Compound, Space group, System, Functional, Remark, Result, measured
Bi₆Ba₅KO₁₈, P3, -, DFT (r2SCAN), -, width of the clear window above the lowest plasmon 0.00 eV; width of the hyperbolic range of photon energy 0.00 eV; chroma C* 14; lightness L* 35; redness a* -3; yellowness b* -14, -
SrCdO2, R-3m, -, DD-r²SCANH with spin-orbit coupling, -, excess of the least direct gap over the band gap by DD-r2SCANH 0.47 eV, -
Li2Ag2ScTe4, P-3m1, -, optB86b-vdW, -, net magnetic moment 0.00 μB per atom, -
Ga₂₀Au₁₁K, P4/mmm, -, r²SCAN+rVV10, -, density 9.76 g/cm³; energy above competing phases 13 meV/atom; cohesive energy 3.45 eV/atom; states at Fermi level 0.28 per eV per atom, -
SnRb₂Cl₂F₂, Pnma, -, r²SCAN+rVV10, -, density 3.52 g/cm³; energy above competing phases 28 meV/atom; cohesive energy 3.70 eV/atom, -
PbLa10S16, P-4, (110) surface, DFT (r2SCAN), -, ionization potential 4.98 eV, -
BF₁₂SOClC₂, P1, -, hybrid DFT (HSE06), -, calculated band gap 6.04 eV, -
Be₂SiC₂, Ibca, -, "MPB, on r²SCAN+rVV10 with the gap of HSE06", the shortest wavelength that was tried, shortest wavelength at which a waveguide's dispersion is anomalous 837 nm, -
vacancy-ordered double perovskite TiRb₂Cl₆, -, -, an optimally tuned hybrid with spin-orbit coupling, -, calculated band gap 5.13 eV, -
LiB₂C₂, Pnnm, spin-orbit: if heavy, isotropic Eliashberg theory in r²SCAN, -, "superconducting temperature by isotropic Eliashberg theory in r2SCAN, with any correction for spin-orbit coupling 20.5 K", -
ScO, Pmmn, (021) surface, DFT (r2SCAN), -, surface energy 1.33 J/m², -
V₄Nb₆TiO₁₄, C2/c, "gap: HSE06, wavelength: 589, thickness: 500", r²SCAN+U with independent particles and HSE06's gap, -, spread of the onset of absorption between polarisations 0.42 eV; absorption coefficient at 589 nm 7.29 per μm; limiting solar efficiency of a film 500 nm thick 23.7 %; electronic permittivity by independent particles 8.95, -
AuPd₂Ba₂, Cmce, -, DFT (r2SCAN), -, net magnetic moment 0.00 μB per atom, -
Ba₁₆GeO₁₇, P2₁/m, -, hybrid DFT (HSE06), -, calculated band gap 1.63 eV, -
Cs₅GeAs₃, Pnma, -, hybrid DFT (HSE06), -, volume 40.8 Å³ per atom, volume 39.18 Å³/atom (diffraction)
(101)-oriented PtPdS₂ surface, Pmmm, -, DFT (r2SCAN), -, ionization potential 5.61 eV, -
Y₃LiO₃N, Pm3̄m, -, DFT (r2SCAN), -, shear modulus 105 GPa; Young's modulus 258 GPa, -
HfGe, Cmcm, -, DFT (r2SCAN), -, "spin polarisation of the current, negative for the minority spin 0.00 %; lowest plasma frequency of any direction 3.39 eV; highest plasma frequency of any direction 4.07 eV; resistivity times mean free path 21.2 10⁻¹⁶ Ω m²; resistivity times mean free path, along the best axis 19.0 10⁻¹⁶ Ω m²; resistivity times mean free path, along the worst axis 27.0 10⁻¹⁶ Ω m²", -
SnMgO₂, Pca2₁, -, r²SCAN+rVV10, -, density 4.57 g/cm³; cohesive energy 4.87 eV/atom, -
HfScN₂, I4₁/amd, -, DFT (r2SCAN), -, phonon-limited resistivity at 300 K along the best direction in r2SCAN 10.59 μΩ cm, -
Pd₃Li₄As, I4/mmm, -, DFT (r2SCAN), -, formation energy -0.53 eV per atom, -
SnIn₃O₆, Ia3̄, -, r²SCAN+rVV10, -, density 6.99 g/cm³; energy above competing phases 80 meV/atom; cohesive energy 4.64 eV/atom; states at Fermi level 0.08 per eV per atom, -
BeNbZr₂B₅, P3m1, -, DFT (r2SCAN), -, bulk modulus 240 GPa, -
ZnMg₃₁O₃₂, P4/mmm, -, DFT (r2SCAN), -, net magnetic moment 0.00 μB per atom, -
SrLiS, P4/nmm, -, "r²SCAN, from the optical spectrum", -, plasma energy of the free electrons 2.53 eV, -
Na₃As, P6₃/mmc, -, DFT (r2SCAN), -, calculated least direct gap 0.68 eV, -
Sr2AgO3, Immm, -, DFT (r2SCAN), -, formation energy -2.11 eV per atom, -
GeSi₅, P3̄m1, -, a fit to the RPA's screening (on r²SCAN's bands), -, inverse range of the screening 1.22 Å⁻¹, -
(101̄0)-oriented RhTi₅Sb₃ surface, P6₃/mcm, -, DFT (PBEsol), -, surface energy 1.18 J/m², -
NaCuO2, C2/m, temperature: 300, r²SCAN+U, -, lattice thermal conductivity along c at 300 K by the Boltzmann equation in r2SCAN+U 7.46 W/(m K), -
(221)-oriented InNb₆Sb surface, Pm3̄, -, DFT (r2SCAN), -, work function 3.88 eV, -
Co₂Fe₂Ti₃Li₂Ge₃, Imm2, -, r²SCAN+rVV10, -, calculated least direct gap 0.67 eV, -